TlGeI3 in Pnma, neutral Tl vacancy, 40-atom cell, from the pure elements | DFT-HSE06 (remark: doubtful: it includes the strain energy of another functional's geometry) | formation energy 2.03 eV
H4Na2Ni in I4/mmm, Zn_Ni defect, site fraction 1/9 | DFT-HSE06 (remark: doubtful: it includes the strain energy of another functional's geometry) | substitution energy E_sub 0.72 eV
Cu4Ga2MnTi in P4/mmm, Ag_Ti defect, site fraction 1/4 | PBEsol+DMFT | largest screened d-shell local moment in the paramagnetic phase 3.506 μ_B | highest instantaneous on-site magnetic moment of the d electrons 3.646 μ_B
Al5As4N (010) surface in Cm, 3.8 Å thick film | DFT-r2SCAN | computed band gap 2.43 eV
Cu2Mg3Rh (110) surface in P4/mmm, 11.1 Å thick film | DFT-HSE06 (remark: doubtful) | near-Fermi-level density of states (DOS, window half-width ≈ 0.2 eV) 0.360 states/eV per atom
chalcopyrite AgInSe2 in I-42d | DFT-HSE06 | computed minimum vertical band gap 0.933 eV; vs experiment: band gap = 1.24 eV (chalcopyrite)
MgScRhIn3 in Pmma | DFT-r2SCAN | near-Fermi-level density of states (DOS, window half-width ≈ 0.4 eV) 0.293 states/eV per atom
Al4Au8BaSn4Sr3 in I4mm | MACE-MPA-0 (machine-learned potential) | volume 24.2 Å³ per atom
C15 Co2Nb in Fd-3m, Mg_Co defect, site fraction 1/16 | DFT-r2SCAN | lattice parameter a 6.723 Å | mean dopant-site bond length (CN = 6) 2.426 Å | lattice volume change on a per-atom basis 2.195 %
PS3Sr in P21/c, Sb_S defect (site 1 of 3), site fraction 1/24 | DFT-HSE06 | lattice parameter a 6.870 Å | lattice parameter b 7.749 Å | c-axis lattice parameter 11.53 Å | average distance from the dopant site to its nearest neighbor 2.471 Å | lattice volume change on a per-atom basis 2.549 %
AsLi2PSr2 in Pmc21 | DFT-PBEsol | formation enthalpy -1.02 eV atom⁻¹
Ta5Pt in C2/m, (100) surface, 19.3 Å film | SG4 | near-Fermi-level density of states (DOS, window half-width ≈ 0.2 eV) 0.895 states/eV per atom
In2SSe, two-dimensional structure | DFT-r2SCAN | lattice parameter a 3.960 Å | lattice parameter b 6.849 Å | thickness excluding van der Waals radii 5.414 Å
Ni3Pd (010) surface in C2/m, 3.9 Å thick film | DFT-HSE06 (remark: doubtful: the cells may be in different spin or electronic states, so their differences needn't come from the stated change) | electron work function 4.36 eV
PdZn2F6 in P-31m, neutral H interstitial, 27-atom cell | r2SCAN+SOC (remark: doubtful: a missing or small moment may come from starting with too little spin, or none) | near-Fermi-level density of states (DOS, window half-width ≈ 0.4 eV) 0.452 states/eV per atom
Co3Ni2Pd (11-20) surface in P-6m2, 3.8 Å thick film | DFT-HSE06 | computed band gap 0.00 eV
C6NbTa4Ti in P3m1, v_Ta^0 defect (site 3 of 4), 48-atom simulation cell, with respect to the elemental phases | DFT-PBEsol | formation energy 4.43 eV
Mg3MnN3 in Cmcm, C_N defect (6-fold site), site fraction 1/12 | DFT-PBEsol | computed E_LUMO − E_HOMO 0.085 eV
S2Se4Sn3 in C2/m | SevenNet-0+D3(BJ) (machine-learned potential) (remark: without LO-TO splitting) | highest Γ-point phonon frequency 259 1/cm
UPdGa in P31m, neutral Pd vacancy (next to 6 Ga and 3 U), 27-atom cell, from the pure elements | MACE-MPA-0 (machine-learned potential) | formation energy 2.23 eV
CaIn4Ni (110) surface in Cmcm, 12.7 Å thick film | HISS | electron work function 3.83 eV
GaLa3O in Pm-3m | DFT-r2SCAN | lattice parameter a 5.009 Å
KLiCrO4 in I-4, (100) surface, 13.8 Å film | PBEsol+U (remark: doubtful: it includes the strain energy of another functional's geometry) | surface energy per unit area 0.26 J m⁻²
FeLa2LiO6 in R-3, Sc_La defect, site fraction 1/8 | optB88-vdW+U (remark: not the ground state) | total magnetic moment per cell 12 μ_B | largest local magnetic moment (spin contribution) 2.822 μ_B
In8S3Se3Te2 in Cm | MS1 | electron effective mass m* 0.13 m_0
Al8Fe4U in C2/m | DFT-PBEsol | near-Fermi-level density of states (DOS, window half-width ≈ 0.4 eV) 0.961 states/eV per atom | spin polarization near the Fermi level 22.11 % | largest local magnetic moment (spin contribution) 1.307 μ_B; vs experiment: Al8Fe4U (I4/mmm): ordered moment = 1.08 μB (single crystal, for Fe, 4.2 K, single-crystal neutron diffraction)
SrMg4 in I4/m, (110) surface, 20.3 Å film | DFT-HSE06 (remark: doubtful: it includes the strain energy of another functional's geometry) | surface energy per unit area 0.65 J m⁻²
GaRh2V in P4/mmm, Va_Ga^0 defect, 32-atom supercell | DFT-HSE06 | near-Fermi-level density of states (DOS, window half-width ≈ 0.4 eV) 0.599 states/eV per atom
PtS6SnV in Cm, two-dimensional structure, 1 monolayer | r2SCAN+D3(BJ) | largest local magnetic moment (spin contribution) 1.223 μ_B
Pt4RhV5 (110) surface in P4/mmm, 7.6 Å thick film | PET-OMat-S (machine-learned potential) | surface energy per unit area 2.56 J m⁻²
CdCl2FK in P21/m, H_i^0 defect, 30-atom supercell | HISS | computed largest energy gap near the Fermi level 3.505 eV | computed E_LUMO − E_HOMO 1.668 eV | total magnetic moment per cell 1 μ_B | largest local magnetic moment (spin contribution) 0.325 μ_B
Hf3Sb in P1, Bi_Sb defect, site fraction 1/8 | DFT-r2SCAN | lattice parameter a 5.680 Å | lattice parameter b 8.418 Å | c-axis lattice parameter 8.429 Å | mean dopant-site bond length (CN = 9) 2.986 Å | lattice volume change on a per-atom basis 0.543 %